Computed values

Q: What does PBE0@PBE give for a (100) slab of stishovite (SiO2) (10.6 Å film)?
A: The calculated band gap is 7.3 eV.
In the lab, bulk SiO2 (P42/mnm) shows an optical gap of 8.75 eV (single crystal, 290 K, optical absorption threshold).

Q: What does HSEsol give for B2NP in No. 160?
A: The calculated smallest direct gap is 2.273 eV.

Task: estimate the WC result for a (10-10) slab of MnNiTe2 in No. 164 (14.1 Å film).
Answer: work function 4.7 eV

Q: What does PBE0+D3(BJ)-ATM give for Li7BiO6 in No. 146 (remark: doubtful)?
A: The calculated widest gap near the Fermi level is 4.445 eV.

Q: What does MACE-MPA-0 (machine-learned potential) give for a (0001) slab of Mn3Ir in No. 194 (8.0 Å film)?
A: The surface energy is 2.3 J/m².

Q: What does PBEsol give for Li2PdIn in No. 216?
A: The density of states within about 0.4 eV of the Fermi level is 0.385 states/eV per atom.

Task: estimate the PET-OMAD-S (machine-learned potential) result for Al4SbAs3 in No. 215.
Answer: energy of formation -0.3 eV per atom

Q: What does LDA give for a (010) slab of NbW in No. 67 (9.1 Å film) (remark: doubtful: it includes the strain energy of another functional's geometry)?
A: The surface energy is 3.1 J/m².

Task: estimate the PET-OMAD-S+D3(BJ) (machine-learned potential) result for Ga2AlAs3 in No. 8.
Answer: energy of formation -0.3 eV per atom

Q: What does PBEsol give for a (001) slab of cubic SnO2 in No. 205 (7.8 Å film)?
A: The surface energy is 1.6 J/m².

Task: estimate the r²SCAN result for a neutral Ti-on-Ba antisite in Ba2SnTiO6 in No. 38 (30-atom cell, from the pure elements) (remark: doubtful: it includes the strain energy of another functional's geometry).
Answer: defect formation energy 3.4 eV

Task: estimate the r²SCAN result for a (001) slab of rutile GeO2 (5.8 Å film).
Answer: mean distance to the nearest neighbour 1.791 Å, distance between the film's outermost nuclei 5.720 Å and shortest distance between two atoms 1.791 Å